DFT results

InRuLa₃ (Pm3̄m) by r²SCAN => ΔHf -0.42 eV atom⁻¹
Y₂B₂Br (P6̄m2) by r²SCAN => ΔHf -0.93 eV atom⁻¹
AlB (P3̄m1) by r²SCAN => ΔHf -0.01 eV atom⁻¹
CuLi₂P (P6₃/mmc) by r²SCAN => ΔHf -0.64 eV atom⁻¹
Ba₂CsBr₃Cl₂ (P2₁/c) by r2SCAN+rVV10 => ΔHf -2.60 eV atom⁻¹
Li₂Na₃RbSb₂ (R3̄m) by r2SCAN+rVV10 => ΔHf -0.57 eV atom⁻¹
ReNaN₂ (P6̄m2) by r²SCAN => ΔHf -0.48 eV atom⁻¹
GeO(SO4) (C2/c) by r²SCAN => ΔHf -1.45 eV atom⁻¹
Rb3WO4F (Imma) by r²SCAN => ΔHf -2.45 eV atom⁻¹
NaLuO2 (P63/mmc) by r²SCAN => ΔHf -3.04 eV atom⁻¹
Mo₂Zr Laves phase by PBE => ΔHf -0.14 eV atom⁻¹; vs expt.: formation enthalpy -17.4 kJ/mol (powder, high-temperature direct synthesis calorimetry)
IrCa₂B (P3̄m1) by r²SCAN => ΔHf -0.49 eV atom⁻¹
Cu₄USi₂ (Cmmm) by r²SCAN => ΔHf -0.27 eV atom⁻¹
MnBiSbO₆ (P312) by r2SCAN+U => ΔHf -1.69 eV atom⁻¹
Hf₈CaRb₂N₁₂ (C2/m) by r²SCAN => ΔHf -1.71 eV atom⁻¹
Cd₂Hg₃Rh₈Hf₇ (P4/mmm) by r2SCAN+rVV10 => ΔHf -0.67 eV atom⁻¹
ZrThLu₂Sb₂ (C2/m) by r2SCAN+rVV10 => ΔHf -0.78 eV atom⁻¹
SrAgSF (Ibca) by r²SCAN => ΔHf -2.28 eV atom⁻¹
PtBiSb (Pca21) by r2SCAN+rVV10 => ΔHf -0.39 eV atom⁻¹
Os₂CeSi₂ (I4/mmm) by r²SCAN => ΔHf -0.78 eV atom⁻¹
B2 RuZr by r2SCAN+rVV10 => ΔHf -0.71 eV atom⁻¹; vs expt.: formation enthalpy -137 kJ/mol (calorimetry)
NiDy₂BaO₅ (Immm) by r²SCAN => ΔHf -3.09 eV atom⁻¹
Ga2SnTe4 (I-4) by r²SCAN => ΔHf -0.29 eV atom⁻¹
YO₂H (Pnma) by r2SCAN+rVV10 => ΔHf -2.88 eV atom⁻¹